Compound, Space group, System, Functional, Remark, Result, measured
Nb3Sb, No. 223, +1% biaxial strain in the (111) plane, PBEsol, -, volume 18.1 Å³ per atom, unstrained Nb3Sb (Pm-3n): volume = 18.24 Å³/atom (diffraction)
BaNiS2, No. 129, +2% uniaxial strain along [110], PET-MAD-S 1.6 (machine-learned potential), -, "energy relative to the unstrained cell 3.628 meV/atom; uniaxial stress, positive in tension 2.637 GPa", -
4H-SiC, No. 186, started as P63mc (form 2), GFN1-xTB (tight binding), -, energy relative to the R3m structure 2.33 meV/atom, -
YSc2GaN4, No. 166, -, PBEsol, -, volume 11.5 Å³ per atom, -
GaAlO3, No. 148, +2.4% uniaxial strain along [0001], LDA, -, theoretical smallest direct gap 3.652 eV, "GaAlO3 (alloy, R-3c): band gap = 6.45 eV (film, XPS energy-loss onset)"
Sc2InAlN4, No. 10, +1.5% uniaxial strain along [001], PBE, -, mean electron effective mass 0.52 electron masses, -
PdPtCo2O4, No. 12, -3% biaxial strain in the (100) plane, PBEsol, doubtful, energy relative to the unstrained cell 26.56 meV/atom, -
Hf2Ti3N5, R-3m, -, PET-OMat-S (machine-learned potential), -, volume 10.5 Å³ per atom, -
AsSbSeTe2, No. 8, -, PBEsol, -, formation energy -0.10 eV per atom, -
ordered W0.6Mo0.4C, No. 8, -1.5% biaxial strain in the (100) plane, PBEsol, -, theoretical band gap 0.00 eV, -
AuAl, R-3m, -, LDA, -, bulk modulus 130 GPa, -
Nb3MoS8, No. 8, +2.4% biaxial strain in the (100) plane, PBE+D3(BJ), -, "density of states within about 0.4 eV of the Fermi level 0.532 states/eV per atom; energy relative to the unstrained cell 14.94 meV/atom; mean in-plane stress, positive in tension 5.550 GPa", -